Calculated properties

According to PET-MAD-S 1.6 (machine-learned potential), VTiC in R3m, #160 has an elastic stiffness c44 of 16.36 GPa, a ν (Hill average) of 0.362, a v_L (polycrystal) of 6.721 km s⁻¹, a transverse acoustic velocity v_T in polycrystalline form of 3.122 km s⁻¹ and a Debye temperature Θ_D from the average sound velocity of 457.4 K. As measured, InN (P63mc) has a C44 of 55 GPa (film, grazing-incidence inelastic x-ray scattering). At the DFT-PBEsol level, wurtzite indium mononitride (biaxially strained by +4.5% in the (0001) plane) shows an elastic stiffness c44 of 54.99 GPa, a total energy per atom referenced to zero strain of 43.51 meV atom⁻¹, a mean in-plane stress σ_∥ (positive = tensile) of 9.648 GPa, a ν (Hill average) of 0.281, a v_L (polycrystal) of 5.097 km s⁻¹ and a transverse acoustic velocity v_T in polycrystalline form of 2.814 km s⁻¹. According to PET-OMAD-S (machine-learned potential), Fe2ZrSi2 in I4/mmm has an elastic stiffness c44 of 96.31 GPa, a ν (Hill average) of 0.302, a v_L (polycrystal) of 6.761 km s⁻¹, a transverse acoustic velocity v_T in polycrystalline form of 3.602 km s⁻¹ and a Debye temperature Θ_D from the average sound velocity of 504.0 K. According to PET-OMAD-S (machine-learned potential), In₂AlSb₃ in I-4m2, #119 has an elastic stiffness c44 of 30.82 GPa, a ν (Hill average) of 0.283, an empirically estimated Vickers hardness of 3.502 GPa, a v_L (polycrystal) of 3.812 km s⁻¹, a transverse acoustic velocity v_T in polycrystalline form of 2.096 km s⁻¹ and a Debye temperature Θ_D from the average sound velocity of 217.7 K. According to PET-OMAD-S (machine-learned potential), InGa2AlP4 in P-42m has an elastic stiffness c44 of 50.75 GPa, a ν (Hill average) of 0.284, an empirically estimated Vickers hardness of 5.791 GPa, a v_L (polycrystal) of 5.692 km s⁻¹, a transverse acoustic velocity v_T in polycrystalline form of 3.127 km s⁻¹ and a Debye temperature Θ_D from the average sound velocity of 373.6 K. At the PET-OMAD-S (machine-learned potential) level, AgHF2 in R-3m shows an elastic stiffness c44 of 4.14 GPa, a ν (Hill average) of 0.462, a v_L (polycrystal) of 3.499 km s⁻¹, a transverse acoustic velocity v_T in polycrystalline form of 0.930 km s⁻¹ and a Debye temperature Θ_D from the average sound velocity of 131.7 K. At the DFT-PBEsol level, delafossite YCuO₂ in R-3m, #166 shows an elastic stiffness c44 of 13.41 GPa and a ν (Hill average) of 0.374. According to PET-OMAD-S (machine-learned potential), InGa₂AlAs₄ in P-4m2, #115 has an elastic stiffness c44 of 41.75 GPa, a ν (Hill average) of 0.281, an empirically estimated Vickers hardness of 4.779 GPa, a v_L (polycrystal) of 4.558 km s⁻¹, a transverse acoustic velocity v_T in polycrystalline form of 2.515 km s⁻¹ and a Debye temperature Θ_D from the average sound velocity of 288.9 K. According to PET-OMAD-S (machine-learned potential), CdZnTe2 in P-4m2 has an elastic stiffness c44 of 24.31 GPa, a ν (Hill average) of 0.315, a v_L (polycrystal) of 3.393 km s⁻¹, a transverse acoustic velocity v_T in polycrystalline form of 1.765 km s⁻¹ and a Debye temperature Θ_D from the average sound velocity of 187.1 K. In experiments on ZnO (P63mc) at ambient pressure, the longitudinal speed of sound is 6.33 km/s, the transverse speed of sound is 2.86 km/s (298 K) and the Debye temperature is 415 K. In experiments on ZnO (wurtzite, P63mc) at ambient pressure, the C44 is 42 GPa and the Poisson's ratio is 0.353 (Voigt average from measured single-crystal stiffnesses). According to PET-OMAD-S (machine-learned potential), zincite (zinc monoxide) (at 12 GPa) has an elastic stiffness c44 of 22.94 GPa, a ν (Hill average) of 0.434, a v_L (polycrystal) of 6.134 km s⁻¹, a transverse acoustic velocity v_T in polycrystalline form of 2.091 km s⁻¹ and a Debye temperature Θ_D from the average sound velocity of 318.4 K. At the PET-OMAD-S (machine-learned potential) level, LiNO3 in R-3c shows an elastic stiffness c44 of 21.97 GPa, a highest zone-center phonon frequency of the computed cell of 1384 cm^-1, a ν (Hill average) of 0.205, a v_L (polycrystal) of 5.938 km s⁻¹, a transverse acoustic velocity v_T in polycrystalline form of 3.618 km s⁻¹ and a Debye temperature Θ_D from the average sound velocity of 562.5 K. According to PET-OMAD-S (machine-learned potential), SrRh₂P₂ in I4/mmm, #139 has an elastic stiffness c44 of 20.99 GPa, a ν (Hill average) of 0.305, a v_L (polycrystal) of 4.456 km s⁻¹, a transverse acoustic velocity v_T in polycrystalline form of 2.358 km s⁻¹ and a Debye temperature Θ_D from the average sound velocity of 299.9 K. According to DFT-PBEsol, NaCl-type calcium monoselenide has an elastic stiffness c44 of 27.06 GPa, a ν (Hill average) of 0.228, a v_L (polycrystal) of 5.019 km s⁻¹, a transverse acoustic velocity v_T in polycrystalline form of 2.980 km s⁻¹ and a Debye temperature Θ_D from the average sound velocity of 334.4 K. According to PET-OMAD-S (machine-learned potential), TaVN in P4/nmm has an elastic stiffness c44 of 129.5 GPa, a ν (Hill average) of 0.260, a v_L (polycrystal) of 6.283 km s⁻¹, a transverse acoustic velocity v_T in polycrystalline form of 3.580 km s⁻¹ and a Debye temperature Θ_D from the average sound velocity of 527.3 K. According to DFT-PBEsol, Heusler ZrNi₂In has an elastic stiffness c44 of 77.67 GPa, a ν (Hill average) of 0.329, a v_L (polycrystal) of 5.173 km s⁻¹, a transverse acoustic velocity v_T in polycrystalline form of 2.611 km s⁻¹ and a Debye temperature Θ_D from the average sound velocity of 352.4 K. At the PET-MAD-S 1.6 (machine-learned potential) level, TiMoGe₂ in P4mm, #99 shows an elastic stiffness c44 of 61.27 GPa, a ν (Hill average) of 0.251, a v_L (polycrystal) of 5.791 km s⁻¹, a transverse acoustic velocity v_T in polycrystalline form of 3.340 km s⁻¹ and a Debye temperature Θ_D from the average sound velocity of 442.4 K. As measured, W (Im-3m) has a C44 of 160.8 GPa (295 K, ultrasonic interferometry), a Poisson's ratio of 0.28 (wire), a longitudinal speed of sound of 5410 m/s, a transverse speed of sound of 2890 m/s (298 K, annealed) and a Debye temperature of 383 K (calorimetric, low-temperature limit). According to DFT-PBE, bcc wolfram has an elastic stiffness c44 of 144.2 GPa, a ν (Hill average) of 0.290, a v_L (polycrystal) of 5.167 km s⁻¹, a transverse acoustic velocity v_T in polycrystalline form of 2.807 km s⁻¹ and a Debye temperature Θ_D from the average sound velocity of 369.0 K. At the PET-OMat-S (machine-learned potential) level, AgCu₂Sb in P-6m2, #187 shows an elastic stiffness c44 of 26.25 GPa and a ν (Hill average) of 0.443. According to DFT-PBEsol, PtIn2 in Fm-3m has an elastic stiffness c44 of 32.68 GPa, a ν (Hill average) of 0.370, a v_L (polycrystal) of 3.703 km s⁻¹, a transverse acoustic velocity v_T in polycrystalline form of 1.681 km s⁻¹ and a Debye temperature Θ_D from the average sound velocity of 202.8 K. According to MACE-MPA-0 (machine-learned potential), Ta2VWC2 in P3m1 has an elastic stiffness c44 of 101.0 GPa, a ν (Hill average) of 0.308, a v_L (polycrystal) of 5.821 km s⁻¹, a transverse acoustic velocity v_T in polycrystalline form of 3.067 km s⁻¹ and a Debye temperature Θ_D from the average sound velocity of 435.5 K. According to DFT-PBEsol, Li₂CaPbO₄ in I-42m, #121 has an elastic stiffness c44 of 22.48 GPa. According to PET-OMAD-S (machine-learned potential), ZrHfO₄ in I4₁/a, #88 has an elastic stiffness c44 of 34.97 GPa, a ν (Hill average) of 0.315, a v_L (polycrystal) of 5.812 km s⁻¹, a transverse acoustic velocity v_T in polycrystalline form of 3.019 km s⁻¹ and a Debye temperature Θ_D from the average sound velocity of 452.6 K. According to EAM (force field), CoCuAl₃ in P3m1, #156 has an elastic stiffness c44 of 21.21 GPa, a ν (Hill average) of 0.418, a v_L (polycrystal) of 5.074 km s⁻¹, a transverse acoustic velocity v_T in polycrystalline form of 1.907 km s⁻¹ and a Debye temperature Θ_D from the average sound velocity of 257.1 K. At the PET-OMAD-S (machine-learned potential) level, ScAlN₂ in P-4m2, #115 shows an elastic stiffness c44 of 69.90 GPa, a ν (Hill average) of 0.336, a v_L (polycrystal) of 8.577 km s⁻¹, a transverse acoustic velocity v_T in polycrystalline form of 4.265 km s⁻¹ and a Debye temperature Θ_D from the average sound velocity of 617.8 K. According to PET-OMAD-S (machine-learned potential), zircon lutetium vanadate (at 6 GPa) has an elastic stiffness c44 of 32.75 GPa, a ν (Hill average) of 0.365, a v_L (polycrystal) of 6.017 km s⁻¹, a transverse acoustic velocity v_T in polycrystalline form of 2.776 km s⁻¹ and a Debye temperature Θ_D from the average sound velocity of 404.7 K. At the DFT-PBEsol level, In₃As₂Sb in I-4m2, #119 shows an elastic stiffness c44 of 30.74 GPa, a ν (Hill average) of 0.298, an empirically estimated Vickers hardness of 3.579 GPa, a v_L (polycrystal) of 3.827 km s⁻¹, a transverse acoustic velocity v_T in polycrystalline form of 2.052 km s⁻¹ and a Debye temperature Θ_D from the average sound velocity of 218.9 K. At the PET-OMAD-S (machine-learned potential) level, KLaO₂ in R-3m, #166 shows an elastic stiffness c44 of 45.62 GPa, a ν (Hill average) of 0.212, a v_L (polycrystal) of 6.273 km s⁻¹, a transverse acoustic velocity v_T in polycrystalline form of 3.792 km s⁻¹ and a Debye temperature Θ_D from the average sound velocity of 476.4 K. When K (Im-3m) is measured, the C44 is 1.88 GPa (single crystal) and the Poisson's ratio is 0.35 (bcc, 298 K, annealed). At the DFT-PBEsol level, K in Im-3m shows an elastic stiffness c44 of 2.91 GPa and a ν (Hill average) of 0.339. According to PET-OMAD-S (machine-learned potential), MgHgSeTe in R3m, #160 has an elastic stiffness c44 of 9.17 GPa, a ν (Hill average) of 0.381, a v_L (polycrystal) of 3.049 km s⁻¹, a transverse acoustic velocity v_T in polycrystalline form of 1.339 km s⁻¹ and a Debye temperature Θ_D from the average sound velocity of 144.0 K. According to MACE-MPA-0 (machine-learned potential), RbN2 in I4/mmm has an elastic stiffness c44 of 1.80 GPa and a ν (Hill average) of 0.330. According to DFT (LDA), Heusler ScNi₂Ga has an elastic stiffness c44 of 79.08 GPa, a ν (Hill average) of 0.343, a v_L (polycrystal) of 5.636 km s⁻¹, a transverse acoustic velocity v_T in polycrystalline form of 2.756 km s⁻¹ and a Debye temperature Θ_D from the average sound velocity of 394.4 K. According to PET-OMat-S (machine-learned potential), TaRe₂ in P-3m1, #164 has an elastic stiffness c44 of 123.0 GPa, a ν (Hill average) of 0.315, a v_L (polycrystal) of 4.823 km s⁻¹, a transverse acoustic velocity v_T in polycrystalline form of 2.508 km s⁻¹ and a Debye temperature Θ_D from the average sound velocity of 331.6 K.